DFT results

With Buckingham (force field), we obtain for cubic titanium(IV) oxide [Fm3̄m] (pressure: 7.5 GPa) an average volume per atom of 9.0 Å^3/atom. Experiment gives TiO2 (P42/mnm) at ambient pressure a volume of 10.41 Å³/atom (diffraction). With GFN1-xTB (tight binding), we obtain for WMoS₄ [P3̄m1] (remark: doubtful: it relaxed to a cell whose proportions differ from the given one's by over 8%) an average volume per atom of 17.3 Å^3/atom. Calculations on hexagonal close-packed palladium with DFT-PBE yield an average volume per atom of 15.6 Å^3/atom. Experimentally, Pd (Fm-3m) has a volume of 14.75 Å³/atom (diffraction). With EAM (force field), we obtain for W₂Ta [Fmmm] (-0.75% (001) biaxial strain) an average volume per atom of 16.3 Å^3/atom. Calculations on OsCa₂H₆ [Fm3̄m] (+2% (110) biaxial strain) with DFT-PBE yield an average volume per atom of 10.8 Å^3/atom. With MACE-MPA-0 (machine-learned potential), we obtain for Ti₂HfBa₃O₉ [P4/mmm] (-1% uniaxial strain parallel to [001]) an average volume per atom of 13.7 Å^3/atom. Calculations on ZnCdO₂ [R3m] with DFT-PBEsol yield an average volume per atom of 13.8 Å^3/atom. Calculations on magnesium telluride [F4̄3m] with CHGNet 0.3.0 (machine-learned potential) yield an average volume per atom of 34.4 Å^3/atom. Measurements on MgTe (P63mc) find a volume of 32.42 Å³/atom (diffraction). With optB88-vdW, we obtain for AgLiCl₂ [R3̄m] (-1.6% uniaxial strain parallel to [11̄00]) an average volume per atom of 19.5 Å^3/atom. With DFT-PBE, we obtain for Mo [Im-3m] an average volume per atom of 15.8 Å^3/atom. Experiment gives it a volume of 15.59 Å³/atom (diffraction). With DFT (r2SCAN), we obtain for ZrSi₂O₆ [C222] (pressure: 6 GPa) an average volume per atom of 16.1 Å^3/atom. With DFT-PBEsol, we obtain for brizziite (sodium metaantimonate) (+1% (0001) biaxial strain) an average volume per atom of 13.3 Å^3/atom. Experimentally, unstrained NaSbO3 (R-3) has a volume of 12.92 Å³/atom (diffraction). With PBE+D3(BJ), we obtain for 3R-MoS2 [R3m] an average volume per atom of 17.2 Å^3/atom. As measured, it has a volume of 17.73 Å³/atom (diffraction). Calculations on Al₄PAs₃ [Amm2] with GFN1-xTB (tight binding) yield an average volume per atom of 21.5 Å^3/atom. With SevenNet-l3i5 (machine-learned potential), we obtain for Ni₂CoNdB₄ [Pm] an average volume per atom of 10.6 Å^3/atom. With DFT-PBEsol, we obtain for PtLa₂Si₆ [Amm2] (-1.6% (001) biaxial strain) an average volume per atom of 19.5 Å^3/atom. With DFT-PBE, we obtain for BaHfFe2Si2 [P4mm] (+1.6% biaxial strain in the (100) plane) an average volume per atom of 21.1 Å^3/atom. Calculations on HfZr2N3 [C2/m] (Immm order) with SevenNet-l3i5 (machine-learned potential) yield an average volume per atom of 12.1 Å^3/atom. With CHGNet 0.3.0 (machine-learned potential), we obtain for TiHf₂O₆ [P3̄m1] an average volume per atom of 10.4 Å^3/atom. With DFT (r2SCAN), we obtain for stannite-type CdCu₂SiTe₄ (pressure: 8 GPa) an average volume per atom of 24.9 Å^3/atom. With DFT (r2SCAN), we obtain for CuAu-ordered Ga₂AsSb [P4̄m2] (+3% (001) biaxial strain) an average volume per atom of 26.6 Å^3/atom. With DFT (r2SCAN), we obtain for cubic strontium zirconium trioxide [Pm3̄m] an average volume per atom of 14.3 Å^3/atom. When SrZrO3 (Pnma) is measured, the volume is 13.79 Å³/atom (diffraction). With DFT (r2SCAN), we obtain for NiLaSi [I4₁md] (-3% (001) biaxial strain) an average volume per atom of 19.8 Å^3/atom. Calculations on CsGeI₂Br [Pmmm] (+1% (001) biaxial strain) with DFT-PBEsol yield an average volume per atom of 38.0 Å^3/atom. With DFT-PBEsol, we obtain for PbGa₂CaO₆ [R3̄] (pressure: 3 GPa) an average volume per atom of 13.2 Å^3/atom. With DFT-PBE, we obtain for RbTlSnF6 [P3m1] an average volume per atom of 18.4 Å^3/atom. With DFT-PBEsol, we obtain for TiZr₂HfO₈ [Cm] an average volume per atom of 13.4 Å^3/atom. Calculations on GaBNP [Cm] with DFT-PBEsol yield an average volume per atom of 12.0 Å^3/atom. With SevenNet-l3i5 (machine-learned potential), we obtain for ZnSiPAs [R3m] (-3% (0001) biaxial strain) an average volume per atom of 20.1 Å^3/atom. Calculations on 1T-molybdenum(IV) telluride with rev-vdW-DF2 yield an average volume per atom of 25.4 Å^3/atom. Experiment gives MoTe2 (P63/mmc) a volume of 24.96 Å³/atom (diffraction). Calculations on PtCoFe [Imm2] with CHGNet 0.3.0 (machine-learned potential) (remark: doubtful: it relaxed to a cell whose proportions differ from the given one's by over 8%) yield an average volume per atom of 12.9 Å^3/atom. Calculations on ScGaO₃ [R3c] with AM05 yield an average volume per atom of 10.7 Å^3/atom.